Benchmark for Rb2TaBr6 (Fm-3m)

Lattice constant a. In the lab it is 10.62 Å (single crystal, 296 K, single-crystal X-ray diffraction). Calculations give 10.6 Å with DFT (r2SCAN).